Sr2CdTeO6 in Fm-3m, on the lattice of Ba2CdTeO6 / HSE06 / calculated energy gap 2.81 eV; vs experimental value: unstrained Sr2CdTeO6 (P21/c): band gap 3.8 eV (powder, diffuse reflectance)